Simulation summary

monoclinic Si4Ti3Zr (space group Pm, No. 6) by PBE → a 5.099 Å, unit-cell edge length b 3.689 Å, lattice constant c 6.675 Å, calculated density 4.592 g/cc, average nearest-neighbor distance 2.520 Å, β (conventional cell) 90.59 degrees
tetragonal AlBiLu2O6 (space group I4/m, No. 87) by PBEsol → calculated density 9.038 g/cc, average nearest-neighbor distance 1.994 Å, a 5.634 Å, lattice constant c 7.894 Å, ⟨dNN⟩ (Bi site, 6-fold coordination) 2.272 Å
trigonal S2SeZn3 (space group P3m1, No. 156), at 3 GPa by PBEsol → V/N 19.5 Å³/atom
WSTe (space group P63mc) by LDA → V/N 20.2 Å³/atom
trigonal SeSnSr3 (space group P3m1, No. 156) by GW (G₀W₀@PBE) → calculated direct band gap 0.967 eV
orthorhombic AgCuI3K (space group Pmm2, No. 25) by PBE+D3 → incompressibility 24 GPa
MnPS3, sheet by PBEsol (remark: not the ground state) → net spin moment 0.95 Bohr magnetons per atom
PdNi3Ge2Si2 (space group Pm) by PET-OMat-S (machine-learned potential) → isotropic shear modulus μ (Hill approximation) 52.42 GPa, Young's modulus E in the Hill approximation 140.0 GPa, Poisson's ratio (Voigt–Reuss–Hill average) 0.335, polycrystalline longitudinal sound velocity 5.364 km s⁻¹, isotropic aggregate VS 2.671 km s⁻¹, Debye temperature (elastic) 373.2 K
cubic CuFeO6Sr2 (space group Fm-3m, No. 225) by revPBE → density of states within about 0.2 eV of the Fermi energy 0.420 states/eV per atom, near-EF spin polarization -37.58 %, maximum local spin moment 2.437 μ_B
SnGe2C3 (space group Imm2) by PBEsol (remark: doubtful) → effective mass of electrons 0.32 m0
monoclinic O2Zr (space group P21/c, No. 14), (001) in-plane biaxial strain of -4.5% by HSE06@PBE → calculated band gap 5.95 eV; vs expt.: unstrained O2Zr (P21/c): band gap 5.5 eV
cubic Cd2F6KRb (space group Fm-3m, No. 225), keeping the RbKZn2F6 lattice by PBEsol → calculated direct band gap 2.924 eV